DFT results

r2SCAN predicts that KCu32Ag6 [P-3m1] has a total magnetic moment per atom of 0.00 μB per atom.

PBEsol predicts that In2Zr8N9 [R-3m] has a calculated energy gap of 0.00 eV.

r2SCAN gives Hf2N2Te [Immm] (elements: N and Te) an energy cost of the most favourable interchange of one nitrogen atom and one tellurium atom of 7.39 eV.

r2SCAN predicts that Ba2Sc2O5 [P4/mbm] has a formation enthalpy of -3.42 eV/atom.

HSE06 predicts that BaSrZr2O6 [Pmn21] has a calculated smallest direct band-gap energy E_g,dir of 5.08 eV and a calculated band gap including spin-orbit coupling of 5.06 eV.

r2SCAN predicts that NaLa2NS2 [P-3m1] has a bulk modulus B of 61 GPa.

r2SCAN predicts that Cd2B2O5 [P-1] has a mean atomic volume of 11.7 Å³/atom. Experiment gives Cd2B2O5 (P-1) a volume of 11.68 Å³/atom (293 K, diffraction).

r2SCAN gives CsHf2Sb2N [P4/mmm] a formation enthalpy of -0.99 eV/atom.

r2SCAN gives AlRhF6 [Fm-3m] a bulk modulus B of 129 GPa.

r2SCAN+rVV10 gives Sr3Bi4O9 [P1] a calculated energy gap of 2.51 eV.

HSE06 predicts that SrLaSc2O5F [Cmc21] has a calculated energy gap of 5.74 eV.

r2SCAN+rVV10 gives Ac6Si2O3N6 [P-1] a total magnetic moment per atom of 0.00 μB per atom.

HSE06+MBD-FI (on r2SCAN+D4's structures) predicts that BiCu2SbS4 [Pmn21] (scheme: MBD-FI, parts: layers) has a HSE06+MBD-FI exfoliation energy of 54.5 meV/Å².

r2SCAN gives Th3MnSi5 [P6/mmm] a formation enthalpy of -0.67 eV/atom.

HSEsol predicts that Mg13Zn13In2Te14Se14 [R3] has a calculated density of 4.61 g cm⁻³ and a ΔE vs. competing phases of 68 meV atom⁻¹.

a learned potential, on a structure that the potential relaxed and DFT didn't gives ZnGaIO6 [P321] a mean atomic volume of the structure optimised with a machine-learned potential and not with DFT of 10.59 Å³/atom, a ΔE_f with both energy and relaxation from an ML potential instead of DFT of -1.233 eV/atom and a MLP-predicted formation energy with respect to competing phases for a structure relaxed by the MLP only, without DFT of -21 meV atom⁻¹.

r2SCAN gives Be4TiN4 [C2/c] a formation enthalpy of -1.24 eV/atom.

r2SCAN gives AcCo2Si2 [I4/mmm] a calculated density of 7.55 g cm⁻³, a ΔE vs. competing phases of -49 meV atom⁻¹, an atomisation energy per atom of 5.02 eV/atom and a D(E_F) of 0.67 per eV per atom.

r2SCAN+rVV10 gives CsNi5Ge3 [P4/mmm] a mean atomic volume of 16.8 Å³/atom.

HSE06 predicts that Pb3HfO8 [P2] has a calculated smallest direct band-gap energy E_g,dir of 1.87 eV.

r2SCAN gives RbK2Tl2In2I7 [I4/mmm] a bulk modulus B of 14 GPa.

r2SCAN+rVV10 predicts that the (01-11) surface of CaCu2S2 [P-3m1] has a surface energy σ of 0.54 J m-2.

r2SCAN gives SrSc3S4 [R-3m] a mean atomic volume of 19.6 Å³/atom.

HSE06 predicts that K4SnS4 [P-43n] has a calculated smallest direct band-gap energy E_g,dir of 3.82 eV.